Computed values

ilmenite-type LiAsO3 in R-3, (11-20) surface, 9.6 Å film
functional: PBE
calculated band gap: 2.95 eV

γ-TiCu in P4/nmm, No. 129, (101) facet, film thickness 13.8 Å
functional: PBE
calculated band gap: 0.00 eV

SnGeBi2Te5 in P1, No. 1
functional: HSE06@PBE
calculated band gap: 0.38 eV

ScGa3O6 in R-3, No. 148
functional: HSEsol
calculated band gap: 5.15 eV

GeSn2N4 in P21/m, No. 11
functional: HSE06
calculated band gap: 1.90 eV

Cu3Au-type VPt3, (111) facet, film thickness 9.0 Å
functional: LDA
calculated band gap: 0.00 eV

BiYO3 in P3m1
functional: SCAN
calculated band gap: 2.65 eV
experimental value: BiYO3 (defective fluorite-type cubic, Fm-3m): smallest direct gap 3.6 eV (film, spectroscopic ellipsometry and optical transmission)

Li4GeO4 in Cmcm
functional: HSE06
calculated band gap: 6.13 eV

tin(IV) selenide, freestanding sheet
functional: HSE06
calculated band gap: 1.53 eV

HfNi2GaAs in I4mm, No. 107, (100) facet, film thickness 7.6 Å
functional: PBE
calculated band gap: 0.00 eV

BaSrTiVO6 in Pmmm, No. 47
functional: WC
calculated band gap: 0.00 eV

lutetium monosulfide in P63/mmc, No. 194, (10-10) facet, film thickness 18.8 Å
functional: vdW-DF2
calculated band gap: 0.00 eV

Nb3AsP2 in Imm2, No. 44, (010) facet, film thickness 10.1 Å
functional: AM05
calculated band gap: 0.00 eV

Tl3NSe2S in Cm
functional: PBEsol
calculated band gap: 0.22 eV

rock-salt silver(I) chloride
functional: PBE
calculated band gap: 0.92 eV
experimental value: band gap 3.2 eV (rock-salt, 300 K, indirect)

SnPbSTe in R3m, (11-20) surface, 6.6 Å film
functional: LDA
calculated band gap: 0.21 eV